Calculated properties

| compound | symmetry | case | measured | method | remark | result |
|---|---|---|---|---|---|---|
| orthorhombic Nb2Co3Cu(010) surface | Ama2 | 8.2 Å thick | - | PBEsol | - | surface energy 2.7 J/m² |
| rhombohedral Zn7S2Te5 | R3m | - | - | HISS | - | elastic constant C13 32.41 GPa; elastic constant C33 111.8 GPa; elastic constant C44 25.04 GPa; Poisson's ratio (Hill average) 0.287 |
| L12 ZrPt3 | Pm-3m | - | ZrPt3 (P63/mmc): formation enthalpy = -552 kJ/mol (298 K) | optB86b-vdW | doubtful: it includes the strain energy of another functional's geometry | formation energy -1.1 eV per atom |
| cubic MnAl (manganese aluminum) | Pm-3m | beryllium replacing manganese (Be_Mn), 12.5% Be-doped | - | PBEsol | - | lattice constant a 2.906 Å; mean distance from the doped site to its 8 nearest neighbours 2.471 Å; change in volume per atom -0.820 % |
| KAlS2 | C2/c | - | - | MN12-SX | - | onset of strong absorption (10 per μm) 5.005 eV; reflectance at 589 nm 11.05 %; refractive index at 589 nm 1.996; extinction coefficient at 589 nm 0.000; refractive index at 193 nm 2.614; extinction coefficient at 193 nm 1.160 |
| tetragonal ZrRhCuSi2 | I-4m2 | - | - | r2SCAN | - | formation energy -0.8 eV per atom |
| tetragonal Ti3Co2 | P4/mmm | - | - | r2SCAN | - | density of states within about 0.4 eV of the Fermi level 0.790 states/eV per atom; spin polarisation near the Fermi level 35.05 %; largest spin moment on one atom 1.375 μB |
| trigonal BaMgBiH(11-20) surface | P3m1 | 12.0 Å thick | - | SCAN | - | ionization potential 4.3 eV |
| tetragonal Y2NiAl4Si2 | I4/mmm | - | - | PBEsol | - | formation energy -0.7 eV per atom |
| orthorhombic HfZrCoNi(110) surface | Amm2 | 6.3 Å thick | - | r2SCAN | - | density of states within about 0.2 eV of the Fermi level 0.874 states/eV per atom |
| tetragonal TaRu3Ge2 | P4/mmm | - | - | HSE06 | - | density of states within about 0.2 eV of the Fermi level 0.456 states/eV per atom |
| orthorhombic HfZr2TiO8 | Imm2 | - | - | SevenNet-0 (machine-learned potential) | - | volume 13 Å³ per atom |
| tetragonal Pt2Au | I4/mmm | - | - | v2-sregTM | - | calculated band gap 0.0 eV |
| PdNi5 | P-62m | (10-10) surface, 7.5 Å film | - | HSE06 | - | net magnetic moment 0.7 μB per atom |
| Mg2ZrO4 | C2/m | (010) surface, 6.6 Å film | - | HISS+SOC | - | calculated smallest direct gap 5.205 eV |
| Sn4Ge3Si5 | P3m1 | Al substituting for Si (site 5 of 5), 1 in 15 | - | HSE06 | - | calculated gap between filled and empty levels 0.000 eV |
| tetragonal MnAu4Al2 | I4/mmm | magnesium replacing manganese (Mg_Mn), 1 out of 4 | - | PBEsol+SOC | - | density of states within about 0.4 eV of the Fermi level 0.396 states/eV per atom; net spin moment of the cell 3.697 μB; largest spin moment on one atom 3.567 μB; largest orbital moment on one atom, in size 0.022 μB |
| hexagonal Co3Si | P63/mmc | molybdenum replacing silicon (Mo_Si), 1 out of 6 | - | OFR2 | doubtful: a missing or small moment may come from starting with too little spin, or none | density of states within about 0.4 eV of the Fermi level 1.199 states/eV per atom |
| cubic BaAuGe | P213 | arsenic replacing germanium (As_Ge), 1 out of 8 | - | r2SCAN+SOC | doubtful: it includes the strain energy of another functional's geometry | substitution energy -0.6 eV |
| LaTiSb2 | P4/nmm | neutral Ti vacancy, 32-atom cell, from the pure elements | - | HSE06 | doubtful: it includes the strain energy of another functional's geometry | formation energy 1.3 eV |
| tetragonal MoRh2Al | P4/mmm | neutral oxygen at an interstitial site (O_i), 32-atom supercell, elemental reference states | - | rSCAN | doubtful: it includes the strain energy of another functional's geometry | formation energy 0.5 eV |
| rhombohedral MgTi2C | R-3m | - | - | r2SCAN | - | formation energy -0.6 eV per atom |
| tetragonal SrRhNiGa2 | I-4m2 | - | - | PBEsol | - | density of states within about 0.4 eV of the Fermi level 0.448 states/eV per atom |
| NiB4 | R-3m | N substituting for B (7-fold site), 1 in 52 | - | r2SCAN | doubtful: a label or description may not fit the structure that was computed | mean distance from the doped site to its 7 nearest neighbours 2.017 Å |
| CaYPt2 | - | slab model of the (110) surface, ~10 Å thick, indexed on the ordered crystal's axes, outermost Ca replaced by Ba | - | HSE06 | - | work function 2.5 eV |
| Ga6AlSb7 | Cm | neutral Sb-on-Ga antisite (site 4 of 6), 42-atom cell, from the pure elements | - | PBEsol | - | formation energy 1.7 eV |
| orthorhombic WIr2Rh | Amm2 | - | - | HSE12s | - | density of states within about 0.4 eV of the Fermi level 0.503 states/eV per atom |
| InAl4N5 | Imm2 | neutral N vacancy (next to 2 Al and 2 In), 50-atom cell | Al0.8In0.2N (alloy, P63mc): band gap = 4.44 eV (film, in the basal plane, 300 K, spectroscopic ellipsometry) | HSE06 | - | calculated widest gap near the Fermi level 2.420 eV; calculated gap between filled and empty levels 1.112 eV; net spin moment of the cell 1 μB; largest spin moment on one atom 0.043 μB |
| Ca3CoIn3Sn2 | P-62m | Cd substituting for Sn, 1 in 6 | - | r2SCAN | - | density of states within about 0.4 eV of the Fermi level 0.546 states/eV per atom |
| monoclinic CsAuTe2Se | C2/c | - | - | PBEsol | - | volume 34 Å³ per atom |
| orthorhombic SrAu2SnS4(010) surface | I222 | 19.0 Å thick | - | r2SCAN-L | doubtful: it includes the strain energy of another functional's geometry | surface energy 0.4 J/m² |
| tetragonal Zn4Se3Te | I-42m | neutral selenium antisite on the tellurium site (Se_Te), 32-atom supercell, elemental reference states | - | r2SCAN | - | formation energy -0.6 eV |